{"formula": "Mo2SBr2", "sg": "Cmcm", "xc": "HSE06@PBE", "calculated widest DOS gap near the Fermi level EF [eV]": 1.833, "calculated HOMO-LUMO gap [eV]": 1.833, "experiment": "band gap 1.64 eV (single crystal, direct, freshly cleaved bulk crystal surface, p-type, scanning tunneling spectroscopy)"}
{"formula": "ordered MgGe₀.₅Si₀.₅O₃", "sg": "R3, no. 146", "xc": "r2SCAN", "calculated widest DOS gap near the Fermi level EF [eV]": 5.456, "calculated HOMO-LUMO gap [eV]": 5.456}
{"formula": "body-centered cubic Nb", "case": "(111) surface plane, thickness t = 6.6 Å", "xc": "PBEsol", "DOS within ~0.2 eV of EF [states/eV per atom]": 0.971}
{"formula": "PdTe₂", "sg": "Pa-3, no. 205", "xc": "PET-OMAD-S (machine-learned potential)", "V/N [Å^3/atom]": 23.8, "experiment": "PdTe2 (P-3m1): volume 23.90 Å³/atom (113 K, diffraction)"}
{"formula": "CaH4CdO4", "case": "neutral H vacancy (site 1 of 2) in a sheet, 20-atom cell", "xc": "HSE06@PBE", "remark": "doubtful", "electron affinity (EA) [eV]": 3.80}
{"formula": "ordered Mg₀.₇₅Zn₀.₂₅GeO₃", "sg": "C2, no. 5", "xc": "SevenNet-l3i5 (machine-learned potential)", "V/N [Å^3/atom]": 11.4}
{"formula": "Sb₂Se₃", "sg": "Pnma, no. 62", "case": "selenium-site iodine (I_Se) (2-fold site), 1/24 substitution", "xc": "PBE+D3(BJ)", "lattice constant a [angstrom]": 11.70, "unit-cell edge length b [angstrom]": 4.037, "cell parameter along the c axis [angstrom]": 11.37, "⟨d⟩ from the doped site to its 2 NNs [angstrom]": 3.054, "per-atom volume change ΔV/V0 [%]": 2.005}
{"formula": "Ti2TaWN2", "sg": "P4mm", "xc": "PBEsol", "lattice constant a [angstrom]": 3.052, "cell parameter along the c axis [angstrom]": 7.752}
{"formula": "InB₂N₃", "sg": "Cm, no. 8", "xc": "PBE", "lattice constant a [angstrom]": 4.808, "unit-cell edge length b [angstrom]": 8.255, "cell parameter along the c axis [angstrom]": 3.576, "ρ [g cm⁻³]": 4.470, "mean nearest-neighbor separation [angstrom]": 1.570, "average distance between In and its 4 nearest neighbours [angstrom]": 2.155}
{"formula": "MnCrGe2", "sg": "Fm-3m", "case": "(110) surface, 8.2 Å film", "xc": "LDA", "calculated band gap [eV]": 0.00}
{"formula": "ordered In₀.₅Ga₀.₅P₀.₂₅Sb₀.₂₅As₀.₅", "sg": "C2, no. 5", "xc": "r2SCAN", "remark": "doubtful: it includes the strain energy of another functional's geometry", "mixing enthalpy with respect to C2 In₂Ga₂PAs₃ and C2 In₂Ga₂PSb₃ [meV/atom]": 8.814}
{"formula": "ordered Cd₀.₅Zn₀.₅Te₀.₇₅Se₀.₂₅", "sg": "R3m, no. 160", "xc": "MACE-MPA-0+D3(BJ) (machine-learned potential)", "remark": "doubtful: the cell and its end members may not have kept one structure", "mixing enthalpy with respect to R3m CdZnTe₂ and R3m CdZnSe₂ [meV/atom]": 35.73}
{"formula": "Pb₃SiGe₂C₆", "sg": "P31m, no. 157", "case": "neutral carbon-on-germanium antisite (C_Ge), 36-atom host supercell, chemical potentials taken from the elemental phases", "xc": "PBE", "defect formation energy [eV]": 4.40}
{"formula": "ZrSc₇N₈", "sg": "Fm-3m, no. 225", "xc": "MACE-MPA-0 (machine-learned potential)", "mixing enthalpy with respect to Fm-3m ScN and Fm-3m ZrN [meV/atom]": -32.70, "Poisson's ratio (Hill)": 0.175, "longitudinal wave velocity of the polycrystalline aggregate [km/s]": 9.572, "speed of sound (shear waves, polycrystal) [km/s]": 6.005, "Debye characteristic temperature from elastic data [K]": 870.5}
{"formula": "K₂PtF₆", "sg": "P-3, no. 147", "case": "neutral fluorine interstitial (Fᵢ), cell size N_atoms = 27", "xc": "PBEsol", "total spin moment per cell [μB]": 1, "largest local magnetic moment (spin contribution) [μB]": 0.326}
{"formula": "ordered Si₀.₁₂₅Ge₀.₈₇₅", "sg": "P3m1, no. 156", "case": "silicon-site indium (In_Si), 1/4 substitution", "xc": "PBEsol", "lattice constant a [angstrom]": 4.007, "cell parameter along the c axis [angstrom]": 13.18, "⟨d⟩ from the doped site to its 4 NNs [angstrom]": 2.557, "per-atom volume change ΔV/V0 [%]": 1.692}
{"formula": "Zn₆S₂SeTe₃", "sg": "P3m1, no. 156", "xc": "HSE06@PBE", "calculated widest DOS gap near the Fermi level EF [eV]": 1.201, "calculated HOMO-LUMO gap [eV]": 1.201}
{"formula": "Hg₃SI", "sg": "Pm-3m, no. 221", "xc": "PBE", "formation energy from the elements [eV per atom]": 0.01}
{"formula": "Pd₃Ni", "sg": "C2/c, no. 15", "xc": "PBEsol", "DOS within ~0.2 eV of EF [states/eV per atom]": 1.587, "spin polarization near EF [%]": -64.40, "largest local magnetic moment (spin contribution) [μB]": 0.988}
{"formula": "MnBi2S2Te2", "sg": "R3m", "case": "sheet, 1 layer", "xc": "LDA", "remark": "doubtful", "E_vac − E_VBM [eV]": 4.39}
{"formula": "rutile GeO2", "sg": "P42/mnm", "case": "(100) surface, 11.1 Å film", "xc": "PBEsol", "E_vac − E_VBM [eV]": 8.35}
{"formula": "YB₆", "sg": "Pm-3m, no. 221", "case": "(111) surface plane, thickness t = 11.7 Å", "xc": "PBEsol", "WF [eV]": 4.50, "experiment": "YB6 (Pm-3m): work function 2.2 eV (apparent (Richardson) work function, thermionic emission)"}
{"formula": "alpha-GeTe", "sg": "R3m, no. 160", "case": "(11-20) surface plane, thickness t = 8.5 Å", "xc": "PET-OMAD-S (machine-learned potential)", "specific surface energy [J/m2]": 0.32}
{"formula": "Hf₄PtCd", "case": "thin (100)-oriented layer, approximately 12 Å in thickness, {001}-oriented in the parent tetragonal frame, tantalum in place of the outermost hafnium", "xc": "PBE", "mean nearest-neighbor separation [angstrom]": 2.786, "out-of-plane distance between the outermost atoms [angstrom]": 9.577, "substituent–host nearest-neighbor distance in the film [angstrom]": 2.657}